* double perovskite Sr$_{2}$MgWO$_{6}$ (I4/m): DFT-LDA calculated direct gap E$_{g}$,dir 2.885 eV [lab value: optical gap = 3.6 eV (at room temperature, from the onset of optical absorption)]
* LuTaO$_{4}$ (P2$_{1}$): HSE06@PBE calculated direct gap E$_{g}$,dir 5.322 eV
* Ga$_{6}$P$_{5}$As (P3m1): DFT (PBE) calculated direct gap E$_{g}$,dir 0.936 eV
* cubic HfO2 (Fm-3m): r2SCAN meta-GGA calculated direct gap E$_{g}$,dir 4.364 eV [lab value: HfO2 (monoclinic, P21/c): smallest direct gap = 5.61 eV (powder, 300 K, diffuse reflectance)]